With GGA-PBEsol, we obtain for Cu2P2Zr [P-3m1, no. 164] (under biaxial strain of +1.6% in the (0001) plane) a volume of 15.4 Å³ per atom.

Calculations on CoFe3Ni8 [Pmmm, no. 47] (under biaxial strain of -2.4% in the (001) plane) with MACE-MPA-0 (machine-learned potential) yield a volume of 10.9 Å³ per atom.

With GGA-PBEsol, we obtain for ordered W0.25Mo0.75N [C2/m, no. 12] (-3% uniaxial deformation along [010]) a volume of 9.7 Å³ per atom.

With GGA-PBEsol, we obtain for Ge2In2STe4 [Cm, no. 8] a volume of 27.2 Å³ per atom.

Calculations on ordered Ta0.5Nb0.5W [F-43m, no. 216] (under 3 GPa) with PW91 yield a volume of 16.7 Å³ per atom.

Calculations on zinc-blende HfC [F-43m] with GGA-PBEsol (remark: doubtful) yield a volume of 15.6 Å³ per atom.

With EAM (force field), we obtain for ordered W0.5Mo0.5 [Cmmm, no. 65] (under biaxial strain of +1% in the (001) plane) a volume of 16.0 Å³ per atom.

Calculations on C54 Ge2Ti [Fddd, no. 70] with optB88-vdW yield a volume of 16.6 Å³ per atom. As measured, it has a volume of 15.97 Å³/atom (diffraction).

Calculations on KLiO6Ta2 [R3, no. 146] (under biaxial strain of +1.2% in the (0001) plane) with CHGNet 0.3.0 (machine-learned potential) yield a volume of 13.1 Å³ per atom.

Calculations on CNTa2W2 [P2/m, no. 10] (-0.75% uniaxial deformation along [100]) with GGA-PBEsol yield a volume of 12.8 Å³ per atom.

Calculations on fcc Ir [Fm-3m] with GGA-PBEsol yield a volume of 14.0 Å³ per atom. In the lab, it shows a volume of 14.15 Å³/atom (diffraction).

With GGA-PBE, we obtain for β-N4Sn3 [P6_3/m, no. 176] (+1.5% uniaxial deformation along [0001]) a volume of 17.3 Å³ per atom.

With GGA-PBEsol, we obtain for SZn [P3m1, no. 156] (+0.8% uniaxial deformation along [1-100]) a volume of 19.3 Å³ per atom. Measurements on unstrained SZn (10-layer polytype, P63mc) find a volume of 19.76 Å³/atom (diffraction).

Calculations on Ge3Si2Sn [I-4m2, no. 119] (under biaxial strain of +3% in the (001) plane) with PET-OMAD-S (machine-learned potential) yield a volume of 24.1 Å³ per atom.

Calculations on AlGd2O6Ti [P4/mmm, no. 123] with GGA-PBEsol yield a volume of 10.9 Å³ per atom.

With revPBE, we obtain for cubic CrN (remark: not the ground state; doubtful) a volume of 9.2 Å³ per atom. Experiment gives it a volume of 8.92 Å³/atom (diffraction).